DFT-r2SCAN gives LuPt₂Th (Pnma) a net moment of 0.0 μB per atom. r²SCAN+U gives BO₄V₂ (Fd-3m) a net moment of 0.0 μB per atom. DFT-r2SCAN gives AsIrP (P2₁/c) an energy of formation of -0.7 eV per atom. DFT-r2SCAN predicts that Ni₃P₆Sn (C2/c) has a volume of 17 Å³ per atom. DFT-PBE predicts that B₄CrY (Cmmm) has a net moment of 0.0 μB per atom. DFT-HSE06 predicts that KMgBr3 (Pm-3m) has an energy of formation of -1.7 eV per atom. DFT-PBE predicts that Zr6FeNi2 (I4/mcm) has a density of 7.20 g/cm³, an energy above competing phases of 11 meV/atom, a cohesive energy of 6.00 eV/atom and a states at Fermi level of 1.30 per eV per atom. a Pourbaix diagram (r²SCAN, with tabulated energies of ions and oxides) predicts that INa₅O₆ (C2/m) (pH: 7) has a driving force to decompose in water at pH 7 and 1.23 V of 0.32 eV per atom, a share of its atoms other than O and H that dissolve or leave as gas at pH 7 and 1.23 V of 100 % and a volume of the solids with oxygen that it turns into at pH 7 and 1.23 V, over its own of 0.0.